DFT results

When Zn_Ga in In2GaP3 (space group Imm2) (1 out of 5) is calculated with r²SCAN, the a is 4.050 Å, the unit cell dimension b is 12.19 Å, the unit-cell parameter c is 5.772 Å, the ⟨dNN⟩ (dopant site, 4-fold coordination) is 2.381 Å and the ΔV_atom/V_atom is -0.225 %.
We ran GGA-PBE on the (0 1 0) surface of YScInN3 (space group Imm2) (7.1 Å thin film) and found that its specific surface energy is 0.91 J/m^2.
We ran r2SCAN+D3(BJ) on the (010) surface of TlGaAlP3 (space group Imm2) (8.0 Å film) and found that its calculated E_gap is 1.39 eV.
We ran r²SCAN on a thin film exposing the (100) face of TaWMo (around 8 Å in thickness, indices relative to the ordered structure's axes, outermost Mo exchanged for Nb) and found that its calculated E_gap is 0.00 eV.
When a thin film exposing the (100) face of ZrO2 (about 9 Å thick, with tin in place of the outermost zirconium) is calculated with GGA-PBE, the calculated direct band gap is 0.890 eV.
When the (0 1 0) surface of alpha-SnS (6.0 Å thin film) is calculated with GGA-PBE, the electron affinity χ is 4.25 eV. In experiments on SnS (Pnma), the electron affinity is 3.65 eV (single crystal, 300 K, XPS and IPES).
We ran GGA-PBEsol on the (11-20) surface of ordered Si0.5Ge0.25Sn0.25 (space group P3m1) (6.1 Å thick hydrogen-passivated film) and found that its surface energy referenced to the bulk and molecular H2 is 0.231 J/m^2.
We ran GGA-PBE on Pt4Ni2CuAgAl8 (space group Imm2) and found that its mean Ag–neighbor distance (14 nearest neighbors) is 2.849 Å.
We ran GGA-PBEsol on MnTe (space group Cmc21) and found that its a is 4.376 Å, its unit cell dimension b is 7.380 Å and its unit-cell parameter c is 7.183 Å.
When Al_Mg in Mg2Sc (space group P63/mmc) (dopant: Al, 25%) is calculated with LDA, the average DOS within approximately ±0.4 eV of the Fermi level is 0.972 states/eV per atom.
When the (11-20) surface of InAlSb2 (space group R3m) (9.0 Å film) is calculated with GGA-PBE, the calculated direct band gap is 1.071 eV.
We ran GGA-PBE on ordered Cd0.25Zn0.75O (space group Pm) and found that its calculated E_gap is 0.35 eV. Measurements on Cd0.25Zn0.75O (alloy, P63mc) find a band gap of 2.46 eV (film, near-band-edge luminescence).
We ran GLLB-SC on a freestanding sheet of ordered GeS0.5Se0.5 (space group P21/m) (layer count 3) and found that its average electron effective mass is 0.34 m_0.
When MoSSe (space group P-3m1) is calculated with GGA-PBEsol (remark: doubtful: it includes the strain energy of another functional's geometry), the ΔHf is -0.84 eV per atom.
When neutral Va_Mg in antifluorite Mg2Sn (24-atom simulation cell, Sn-rich chemical potentials) is calculated with PET-OMat-S (machine-learned potential), the energy of formation is 0.82 eV.
When the (11-20) surface of CuPt-ordered Ga0.5Al0.5As (12.0 Å thin film) is calculated with GGA-PBE, the calculated direct band gap is 1.384 eV.
When the (001) surface of B20 NiSi (space group P213) (4.5 Å film) is calculated with GGA-PBE, the specific surface energy is 1.14 J/m^2.
We ran SCAN on C54 TiSi2 (space group Fddd) and found that its average DOS within approximately ±0.2 eV of the Fermi level is 0.341 states/eV per atom.
When a freestanding sheet of HfVS4 (space group P2/m) (1 ML) is calculated with GGA-PBE (remark: doubtful: it includes the strain energy of another functional's geometry), the ΔHf is -1.22 eV per atom.
When Cl_S (site 5 of 8) in ordered TiW0.5Mo0.5S4 (space group P3m1) (1 out of 24) is calculated with GFN1-xTB (tight binding) (remark: doubtful: it relaxed to a cell whose proportions differ from the given one's by over 8%), the average DOS within approximately ±0.4 eV of the Fermi level is 0.340 states/eV per atom.
When the (1 1 0) surface of Cs2Pt3S2Se2 (space group Fmm2) (5.6 Å thin film) is calculated with GGA-PBEsol, the valence band maximum below the vacuum level is 3.45 eV.
When Pt3Se2Te4 (space group Cm) is calculated with SevenNet-l3i5 (machine-learned potential), the ΔHf is -0.41 eV per atom.
When the (1 0 0) surface of MoCoNiCu (space group I-4m2) (3.6 Å thin film) is calculated with GGA-PBE, the specific surface energy is 2.04 J/m^2.
We ran HSE06@PBE on the (0 1 0) surface of polar orthorhombic HfO2 (space group Pca21) (5.1 Å thin film) and found that its calculated direct band gap is 5.278 eV. In the lab, bulk HfO2 (monoclinic, P21/c) shows a smallest direct gap of 5.61 eV (powder, 300 K, diffuse reflectance).